First-principles data

calcite-type InBO3 [R-3c], -2% uniaxial strain along [1-100] by HSE06@PBE → calculated band gap 4.61 eV [experimental value: unstrained InBO3 (R-3c): band gap = 5.4 eV (powder)]